Compound, Space group, Method, Result, observed
Co10Ge3O16, R-3m, r²SCAN+U, DOS effective mass m_d* of the conduction band 0.22 m_e; effective density of states at the conduction band edge at room temperature 2.5e+18 cm⁻³; E(next same-spin CB) − E(lowest CB) 0.41 eV; energy separation to the opposite-spin conduction band minimum 0.24 eV; effective hole mass 8.0 m_e; m_h* (DOS) 4.3 m_e, -
C6H8N6O4, P-1, r²SCAN+rVV10, per-atom electron population of the occupied N(2p) states 3.2; occupied N 2p band center relative to the valence band maximum -5.81 eV, -
LaRhAu, Pmma, DFT-r2SCAN, V/N 23.6 Å³ per atom, -
LaTaON2, P1, DFT-r2SCAN, shortest Ta–N bond length 1.91 Å; shortest Ta–O bond length 2.08 Å; shortest La–O bond length 2.39 Å; shortest La–N bond length 2.48 Å, -
V4AlC2, Cmcm, DFT-r2SCAN, G 121 GPa; tensile modulus 305 GPa; Poisson ratio (ν) 0.26; crystallographic density D_x 5.36 g/cm^3; bulk modulus B 212 GPa; A^U 0.56, -
C11H16BNO4, P21, r²SCAN+rVV10, effective mass of electrons 2.70 m_e, -
YbAl3, Pm-3m, DFT-r2SCAN, incompressibility 76 GPa, "bulk modulus 91.3 GPa (polycrystal, 295 K, resonant ultrasound spectroscopy)"
CdPd2(PO4)2, Fddd, DFT-HSE06, theoretical minimum vertical gap between the valence and conduction bands 2.63 eV; theoretical electronic band gap E_g with SOC included 2.62 eV, -
ZnCr2Se4, Fd-3m, DFT-r2SCAN, per-atom electron population of the occupied Zn(3d) states 10; occupied Zn 3d band center relative to the valence band maximum -7.01 eV; per-atom electron population of the occupied Cr(3d) states 4.7; occupied Cr 3d band center relative to the valence band maximum -2.19 eV; per-atom electron population of the occupied Se(4p) states 4.8; occupied Se 4p band center relative to the valence band maximum -2.88 eV, -
Rb3As2Cl9, P-3m1, r²SCAN+rVV10, effective mass of electrons 0.54 m_e, -
Tl5IF4, C2/m, r²SCAN+rVV10, shortest Tl–F bond length 2.47 Å; shortest Tl–I bond length 3.30 Å, -
La2AgC, Cmcm, DFT-r2SCAN, density of states at the Fermi level 0.55 per eV per atom, -